Calculated properties

Sr2CoGe (space group R3m), +1% uniaxial strain along [0001] by r²SCAN -> density of electronic states g(E) within roughly 0.2 eV on either side of the Fermi level 0.994 states/eV per atom, total energy per atom referenced to zero strain 0.375 meV/atom, σ (uniaxial, tension positive) 0.415 GPa
Pd2PtNiSi4 (space group Amm2) by r²SCAN -> density of electronic states g(E) within roughly 0.2 eV on either side of the Fermi level 0.234 states/eV per atom
MgTaIr2 (space group P4/mmm) by HISS+SOC -> density of electronic states g(E) within roughly 0.2 eV on either side of the Fermi level 0.436 states/eV per atom, average band velocity magnitude at E_F 5.767 10⁵ m/s
Nb3Co2NiSi3 (space group P3m1) by PBEsol+SOC -> density of electronic states g(E) within roughly 0.2 eV on either side of the Fermi level 0.459 states/eV per atom
Zr5Rh4Co (space group P4/mmm), on the lattice of Ti5Rh4Co by GGA-PBEsol -> density of electronic states g(E) within roughly 0.2 eV on either side of the Fermi level 0.850 states/eV per atom
2H-NbSe2 (space group P63/mmc), -1% uniaxial strain along [11-20] by LDA -> density of electronic states g(E) within roughly 0.2 eV on either side of the Fermi level 0.927 states/eV per atom, total energy per atom referenced to zero strain 0.878 meV/atom, σ (uniaxial, tension positive) -1.347 GPa
NbMoSe4 (space group R3m), at 1.5 GPa by vdW-DF2 -> density of electronic states g(E) within roughly 0.2 eV on either side of the Fermi level 0.505 states/eV per atom
RuCo2NiAl4 (space group P4/mmm), +2.4% biaxial strain in the (100) plane by r²SCAN -> density of electronic states g(E) within roughly 0.2 eV on either side of the Fermi level 0.304 states/eV per atom, spin polarisation near the Fermi level 12.99 %, highest spin moment of any atom 0.728 μB
Bi5SeS4 (space group Immm) by LDA -> density of electronic states g(E) within roughly 0.2 eV on either side of the Fermi level 0.561 states/eV per atom
AuPd2CoSn2 (space group P3m1) by AM05 -> density of electronic states g(E) within roughly 0.2 eV on either side of the Fermi level 0.596 states/eV per atom
γ′-Ni3Al (space group Pm-3m), +1% biaxial strain in the (001) plane by OFR2 -> density of electronic states g(E) within roughly 0.2 eV on either side of the Fermi level 0.718 states/eV per atom, average band velocity magnitude at E_F 2.708 10⁵ m/s, spin polarisation near the Fermi level -55.74 %, highest spin moment of any atom 0.292 μB [experiment: unstrained Ni3Al (cubic Cu3Au type (L1_2), Pm-3m): ordered moment 0.075 μB (for Ni, magnetisation)]
MoZrW2C4 (space group P2/m) by optB88-vdW -> density of electronic states g(E) within roughly 0.2 eV on either side of the Fermi level 0.470 states/eV per atom